Computed values

compound & space group & case & theory & remark & result & expt. \\
\hline
monoclinic Al2InN3 & Cm, #8 & (010) plane strained biaxially by +3% & PBEsol & - & lattice parameter a 17.44 angstrom; b lattice parameter 3.175 angstrom; c 5.436 angstrom; theoretical density 4.653 g/cm³; average nearest-neighbour interatomic distance 1.952 angstrom; minimum distance from N to its nearest neighbors 1.871 angstrom & - \\
2H-Si0.5Ge0.5 & - & - & RPBE & - & computed bandgap energy 0.4 eV & Si0.5Ge0.5 (alloy, amorphous): optical gap = 1.43 eV (film, hydrogenated a-Si,Ge:H, about 50 at.% Ge, magnetron sputtered, Tauc plot) \\
orthorhombic CoRuSi2V2 & Pmn21, #31 & +3.6% [010]/[001] shear strain & PBE & - & D(E) averaged from about 0.4 eV below to about 0.4 eV above EF 0.925 states/eV per atom; energy difference ΔE with respect to the unstrained lattice 5.241 meV atom⁻¹; τ 3.621 GPa & - \\
orthorhombic CN2TaW2 & Amm2, #38 & - & PET-OMat-S (machine-learned potential) & - & lowest optical-branch frequency at the BZ center (negative for an imaginary mode) 122.3 cm-1 & - \\
wurtzite BN & - & +3% [11-20] uniaxial strain & HSE06@PBE & - & computed bandgap energy 6.6 eV & unstrained BN (phase not stated): band gap = 6.4 eV (300 K, indirect) \\
monoclinic FO2RbS & P21/m, #11 & (001) plane strained biaxially by +1% & LDA & doubtful & me* 1.84 mₑ & - \\
FeCo4Ni & P3m1 & +0.5% biaxial strain in the (0001) plane & optB88-vdW & - & mean atomic volume 11 Å3/atom & - \\
GeBiGaSe4 & - & sheet & PBEsol & - & computed minimum direct band gap 0.394 eV & - \\
hexagonal InO2Ta & P-6m2, #187 & - & PBE & without LO-TO splitting & top zone-centre optical mode 547 cm-1 & - \\
tetragonal AgLiSe & P4/nmm, #129 & +2% biaxial strain in (001), no Poisson relaxation & revTPSS & - & energy difference ΔE with respect to the unstrained lattice 2.320 meV atom⁻¹; average of the two in-plane principal stresses (tension taken as positive) 2.205 GPa & - \\
ferroelectric orthorhombic HfO2 & - & (001) plane strained biaxially by -1.2% & PBEsol & - & mean atomic volume 11 Å3/atom & unstrained HfO2 (P21/c): volume = 11.53 Å³/atom (diffraction) \\
TaNbGe2Si2 & Cm & - & PET-OMAD-S (machine-learned potential) & without LO-TO splitting & top zone-centre optical mode 307 cm-1 & - \\